Calculated properties

DFT-PBEsol run on YFe₃ in R-3m, +0.75% uniaxial strain along [0001] finished: density of states within about 0.4 eV of the Fermi level = 1.039 states/eV per atom, spin polarisation near the Fermi level = -11.34 %, largest spin moment on one atom = 1.967 μB, energy relative to the unstrained cell = 0.568 meV/atom, uniaxial stress, positive in tension = 1.442 GPa [experiment: unstrained YFe3 (R-3m): ordered moment 1.77 μB (polycrystal, for Fe, 2 K, mean over Fe sites)]
DFT (LDA) run on ZrTi₃N₄ in Pm-3m finished: density of states within about 0.2 eV of the Fermi level = 0.421 states/eV per atom
DFT-PBE run on delta-WN in P-6m2, +3% biaxial strain in the (0001) plane finished: volume = 11 Å³ per atom [experiment: unstrained WN (P-6m2): volume 10.23 Å³/atom (diffraction)]
AM05 run on Ba₂InVO₆ in P4/mmm (remark: doubtful: it includes the strain energy of another functional's geometry) finished: energy of formation = -2.3 eV per atom
DFT-PBEsol run on CoNi in R-3m finished: density of states within about 0.4 eV of the Fermi level = 1.192 states/eV per atom, spin polarisation near the Fermi level = -66.05 %, largest spin moment on one atom = 1.610 μB [experiment: CoNi (Fm-3m): ordered moment 1.8 μB (for Co, neutron diffraction)]
DFT-PBE run on HfCrCN in R3m, at 5 GPa finished: calculated band gap = 0.0 eV
PET-OMAD-S (machine-learned potential) run on PbCdSSe in R3m, +3% biaxial strain in the (11-20) plane finished: energy relative to the unstrained cell = 11.03 meV/atom, mean in-plane stress, positive in tension = 2.334 GPa
DFT-PBE run on VSe₂, two-dimensional (2D) nanosheet finished: mean distance to the nearest neighbour = 2.505 Å, height between the outermost atoms = 3.200 Å, lattice constant a = 3.338 Å, mean distance from the Se site to its 3 nearest neighbours = 2.505 Å
DFT-PBE run on RuIr₂NbO₈ in Cmm2, -0.8% uniaxial strain along [001] finished: lattice constant a = 6.524 Å, lattice constant b = 6.648 Å, lattice constant c = 6.176 Å, density = 8.758 g/cm³, mean distance to the nearest neighbour = 1.990 Å, shortest distance from Ru to its first shell of neighbours = 1.974 Å
PET-MAD-S 1.6 (machine-learned potential) run on Lu₆ZnPbC₂ in P4/mmm finished: bulk modulus = 93 GPa
SevenNet-l3i5 (machine-learned potential) run on Na₂TaNbO₆ in Pm finished: energy of formation = -2.5 eV per atom
WC run on Ni₃B in R-3c (remark: doubtful: it includes the strain energy of another functional's geometry) finished: energy of formation = -0.1 eV per atom [experiment: Ni3B (orthorhombic, Pnma): formation enthalpy -88.9 kJ/mol (298 K)]